First-principles data

| formula | space group | case | functional | remark | result | measured |
|---|---|---|---|---|---|---|
| monoclinic BeB5Se | No. 12 | - | r²SCAN+rVV10 | - | net spin moment 0.00 μ_B/atom | - |
| triclinic V5F12 | No. 2 | - | r²SCAN+rVV10 | - | average volume per atom 12.2 A^3/atom | - |
| orthorhombic TlMnO4 | No. 62 | - | r²SCAN+U | - | ρ_calc 5.73 g/cm3; formation energy with respect to competing phases 260 meV/atom | - |
| rhombohedral Al4C3 | R-3m | - | r2SCAN | - | net spin moment 0.00 μ_B/atom | - |
| antifluorite Rb2S | No. 225 | - | PBE | - | net spin moment 0.00 μ_B/atom | - |
| triclinic LiMoNF5 | No. 2 | - | r2SCAN | - | formation energy per atom -2.48 eV/atom | - |
| orthorhombic MnNbF8 | No. 65 | - | r²SCAN+U+rVV10 | - | formation energy per atom -3.06 eV/atom | - |
| tetragonal Tl2ThCl6 | No. 139 | - | r²SCAN+rVV10 | - | calculated VBM–CBM gap 4.03 eV | - |
| orthorhombic Ba2PN3 | No. 63 | - | PBE | - | net spin moment 0.00 μ_B/atom | - |
| HfIrSi | Pnma | - | PBE | - | compression modulus 213 GPa | - |
| rhombohedral Y2MoBe4S | No. 166 | - | r2SCAN | - | formation energy per atom -0.67 eV/atom | - |
| orthorhombic CuMnVO4 | No. 63 | - | r2SCAN | - | ρ_calc 4.86 g/cm3; formation energy with respect to competing phases 33 meV/atom; atomization energy per atom 5.29 eV/atom | - |
| tetragonal YNiBC | No. 129 | - | r2SCAN | - | formation energy per atom -0.60 eV/atom | - |
| Cs2SnSe3 | C2/m | - | r²SCAN+rVV10 | - | average volume per atom 39.3 A^3/atom | volume = 41.20 Å³/atom (diffraction) |
| hexagonal VAuAl | No. 194 | - | r2SCAN | - | average volume per atom 15.8 A^3/atom | - |
| monoclinic Na2Pb2O5 | No. 12 | - | r2SCAN | - | average volume per atom 14.4 A^3/atom | - |
| rhombohedral LaNb3O6 | No. 148 | - | r2SCAN | - | net spin moment 0.00 μ_B/atom | - |
| monoclinic SrTiF5 | No. 14 | - | r2SCAN | the magnetic order is undecided | maximum local magnetic moment 0.69 Bohr magnetons; magnetisation μ_0M 0.10 T | - |
| monoclinic SiB2O5 | No. 9 | - | PBE | - | ρ_calc 2.18 g/cm3; atomization energy per atom 6.59 eV/atom | - |
| PbF3 | P1 | - | r2SCAN | - | formation energy per atom -2.29 eV/atom | - |
| tetragonal RbTlSe2 | No. 140 | start: r²SCAN | GW (G₀W₀@r²SCAN) | - | calculated VBM–CBM gap 2.29 eV | - |
| BaMn3CuAs3 | Cmmm | - | r2SCAN | - | maximum local magnetic moment 3.95 Bohr magnetons; magnetisation μ_0M 0.00 T; energy of the lowest non-ferromagnetic order relative to the ferromagnetic state -364 meV per magnetic atom | - |
| KCaI3 | Cmcm | - | r2SCAN | - | average volume per atom 40.7 A^3/atom | - |
| cubic Hf3N4 | I-43d | - | r2SCAN | - | ρ_calc 13.02 g/cm3; formation energy with respect to competing phases 85 meV/atom; atomization energy per atom 7.25 eV/atom | density = 13.06 g/cm³ (cubic (c-Hf3N4)) |